Crystal; Symmetry; experiment; Functional; Calculated min. direct gap [eV]; Mass density [g/cm^3]; Decomposition energy (negative if stable) [meV/atom]
orthorhombic LiBO2; Cmc21, No. 36; "LiBO2 (P21/c): optical gap 7.56 eV (vacuum-UV transmission cutoff); LiBO2 (phase not stated): density 2.18 g/cm³ (298 K, monoclinic)"; DFT-HSE06; 9.06; 3.00; 72